{"formula": "GeSi2N4", "sg": "P21/m", "case": "+0.5% biaxial strain in the (010) plane", "xc": "PBEsol", "reciprocal of the direction-averaged inverse hole effective mass [m0]": 1.178}
{"formula": "Fe₃CoNi₂P₃", "sg": "Amm2", "xc": "PBEsol", "calculated energy band gap [eV]": 0.00}
{"formula": "CaAlMn₂Bi₄", "sg": "Pmm2", "xc": "PBEsol", "volume per atom [Å3/atom]": 24.7}
{"formula": "Ag₄PdNiSn₂", "sg": "P4̄m2", "case": "+4.5% shear strain between [001] and [110]", "xc": "SCAN", "remark": "doubtful: it includes the strain energy of another functional's geometry", "E_strain [meV per atom]": 6.006}
{"formula": "HfV₃O₈", "sg": "P2/m", "xc": "PBEsol", "net magnetization [μB/atom]": 0.25}
{"formula": "TaGeSi", "sg": "Fdd2", "case": "+0.5% uniaxial strain along [100]", "xc": "r2SCAN", "volume per atom [Å3/atom]": 15.4}
{"formula": "TiVS₄", "case": "2D sheet", "xc": "LDA", "electron work function [eV]": 5.79}
{"formula": "Ti₄NiP", "sg": "P4/mcc", "case": "+1.5% biaxial strain in the (100) plane", "xc": "PBE", "calculated energy band gap [eV]": 0.00}
{"formula": "MgZn4O5", "sg": "R3m", "case": "+1.5% biaxial strain in the (0001) plane", "xc": "PBE", "reciprocal of the direction-averaged inverse hole effective mass [m0]": 0.541, "E_strain [meV per atom]": 3.958, "mean in-plane normal stress in the tension-positive convention [GPa]": 3.492}
{"formula": "YZnIn", "sg": "Imma", "case": "-3% uniaxial strain along [010]", "xc": "revPBE", "D(E) averaged from about 0.2 eV below to about 0.2 eV above E_F [states/eV per atom]": 0.855, "E_strain [meV per atom]": 6.128, "axial stress under uniaxial loading (tensile positive) [GPa]": -2.991}
{"formula": "BiPb", "sg": "R3̄m", "xc": "PET-OMAD-S (machine-learned potential)", "volume per atom [Å3/atom]": 32.7}
{"formula": "PtNiSi₂", "sg": "Pmn2₁", "case": "-0.5% uniaxial strain along [010]", "xc": "PBEsol", "longest Pt bond length in the first coordination shell [Å]": 2.797, "mean lateral strain ε_lat [%]": 0.180}
{"formula": "cobaltous chloride", "sg": "C2/m", "xc": "r2SCAN", "remark": "not the ground state", "net magnetization [μB/atom]": 0.00}
{"formula": "MgCdSn₄O₆", "sg": "P3m1", "case": "on the lattice of MgCdZn4O6", "xc": "PBE", "mean nearest-neighbour distance [Å]": 2.016, "mean bond length between the Sn site and its 4 nearest neighbours [Å]": 2.162}
{"formula": "SrPbTi₂O₆", "sg": "I4mm", "xc": "PBE", "E_form [eV/atom]": -2.74}
{"formula": "Ti₃TaAl₈", "sg": "Imm2", "xc": "PBEsol", "E_form [eV/atom]": -0.39}
{"formula": "HfSnS3Se", "sg": "P3m1", "case": "+1.2% uniaxial strain along [1-100]", "xc": "rev-vdW-DF2", "mean lateral strain ε_lat [%]": -0.277}
{"formula": "LuPrSn₆", "sg": "P4/mmm", "case": "+1.6% biaxial strain in the (001) plane", "xc": "r2SCAN", "net magnetization [μB/atom]": 0.32}
{"formula": "Sr₂SnFeO₆", "sg": "Fm3̄m", "xc": "LAK", "volume per atom [Å3/atom]": 12.6}
{"formula": "InGaAl₄N₆", "sg": "Cm", "case": "-1.5% uniaxial strain along [010]", "xc": "PBEsol", "volume per atom [Å3/atom]": 11.3}
{"formula": "FeCo₃", "sg": "Pmm2", "case": "-1% biaxial strain in the (001) plane", "xc": "CHGNet 0.3.0 (machine-learned potential)", "volume per atom [Å3/atom]": 10.8}
{"formula": "Eu₂FeC₄", "sg": "Ibam", "xc": "PBE+U", "E_form [eV/atom]": 0.08}
{"formula": "GeHfO₄", "sg": "P2₁/m", "case": "+3% uniaxial strain along [100]", "xc": "PBEsol", "electron effective mass m* [m0]": 0.66}
{"formula": "WMo₂", "sg": "P3̄m1", "case": "+3.6% biaxial strain in the (0001) plane", "xc": "AM05", "D(E) averaged from about 0.2 eV below to about 0.2 eV above E_F [states/eV per atom]": 0.594, "average v_F [10⁵ m/s]": 6.832, "E_strain [meV per atom]": 57.39, "mean in-plane normal stress in the tension-positive convention [GPa]": 15.98}
{"formula": "TiHfSi", "sg": "P6₃/mmc", "xc": "WC", "remark": "doubtful", "D(E) averaged from about 0.2 eV below to about 0.2 eV above E_F [states/eV per atom]": 0.358}
{"formula": "ordered Ge₀.₇₅Sn₀.₂₅", "sg": "P4̄m2", "case": "+1.2% uniaxial strain along [110]", "xc": "GFN1-xTB (tight binding)", "volume per atom [Å3/atom]": 26.2}
{"formula": "tetragonal titanium(II) hydride", "case": "+0.8% biaxial strain in the (001) plane", "xc": "vdW-DF2", "volume per atom [Å3/atom]": 7.7, "experimental value": "unstrained TiH2 (I4/mmm): volume 7.25 Å³/atom (diffraction)"}
{"formula": "SrTi₂HfO₆", "sg": "P4/mmm", "xc": "r2SCAN", "D(E) averaged from about 0.2 eV below to about 0.2 eV above E_F [states/eV per atom]": 0.453}
{"formula": "Ag3Cu3Sn2", "sg": "Pmm2", "case": "at 2.5 GPa", "xc": "AM05", "D(E) averaged from about 0.2 eV below to about 0.2 eV above E_F [states/eV per atom]": 0.267}
{"formula": "TaHfCN", "sg": "P3m1", "xc": "SCAN", "D(E) averaged from about 0.2 eV below to about 0.2 eV above E_F [states/eV per atom]": 0.611, "average v_F [10⁵ m/s]": 3.355}
{"formula": "In₃As₂Sb", "sg": "Cm", "xc": "PBE0", "remark": "doubtful: it includes the strain energy of another functional's geometry", "E − E(Cm order, 44% unlike pairs) [meV per atom]": -0.318}
{"formula": "In₃PAs₂", "sg": "Imm2", "xc": "PBE", "remark": "without LO-TO splitting", "highest phonon wavenumber at q = 0 (without LO–TO splitting) [cm-1]": 294}